DFT results

Compound & Symmetry & System & Method & Cell volume per atom [Å3/atom] & experiment \\
\hline
LiSr2NSe & P4/mmm & - & MS2 & 21.5 & - \\
Co2HfSi2 & I4/mmm & +0.75% biaxial strain in the (100) plane & CHGNet 0.3.0 (machine-learned potential) & 13.3 & - \\
GaSbSe & Pm & - & r²SCAN+D3(BJ) & 29.3 & - \\
SrKCO₃F & P-6m2 & (0001) plane strained biaxially by -1% & GGA-PBEsol & 15.7 & unstrained SrKCO3F (P-6m2): volume = 16.07 Å³/atom (293 K, diffraction) \\
AlTiSe & P4/nmm & - & r²SCAN & 17.5 & - \\
Ra4SO3 & C2/m & - & HSE & 27.3 & - \\
AlIn₄PAs₄ & R3m & -1% axial strain in the [11-20] direction & r²SCAN & 26.6 & - \\
Ba2AsI & R-3m & - & PET-OMAD-S (machine-learned potential) & 40.4 & - \\
aluminum orthoniobate & Cmmm & - & r²SCAN & 10.3 & - \\
PtNiMnSc & F-43m & - & rMS-RPBEl & 15.4 & - \\
Ge₃Si₇ & Imm2 & - & GFN1-xTB (tight binding) & 22.6 & - \\
Al₅B₂P₂N₅ & R3m & - & HSE & 10.9 & - \\